Simulation summary

| Formula | Space group | Case | Functional | Remark | Mean atomic volume [Å3/atom] | measured |
|---|---|---|---|---|---|---|
| WTa7 | #229 | biaxial ε∥ = +1.5%, (001) plane | EAM (force field) | - | 17.9 | - |
| w-BN | - | +3% uniaxial deformation along [11-20] | r2SCAN+D4 | - | 6.0 | unstrained BN (F-43m): volume 5.91 Å³/atom (diffraction) |
| Hf2NS | #25 | - | vdW-DF2 | - | 15.8 | - |
| InAuNiZr2 | #65 | - | GGA-PBEsol | - | 18.4 | - |
| ordered CuIn0.5Ga0.5O2 | #10 | - | GGA-PBEsol | - | 12.3 | - |
| GeSi2 | #8 | -2% uniaxial deformation along [100] | GFN1-xTB (tight binding) | - | 22.6 | - |
| ordered Ga0.75Al0.25 | #139 | at 4 GPa | GGA-PBE | - | 17.2 | - |
| HgS | #186 | - | SevenNet-l3i5 (machine-learned potential) | - | 27.1 | HgS (F-43m): volume 25.05 Å³/atom (diffraction) |
| In2Al2P3As | R3m | -1.2% biaxial strain in the (0001) plane | GGA-PBE | - | 23.8 | - |
| Ni3PtSi4 | #6 | - | GFN1-xTB (tight binding) | doubtful: it relaxed to a cell whose proportions differ from the given one's by over 8% | 14.5 | - |
| Ru2ZrBa3O9 | #194 | biaxial ε∥ = -3.6%, (0001) plane | PET-OMAD-S (machine-learned potential) | - | 13.0 | unstrained Ru2ZrBa3O9 (P63/mmc): volume 13.76 Å³/atom (diffraction) |
| Ti3NbO8 | #21 | - | GGA-PBEsol | - | 11.7 | - |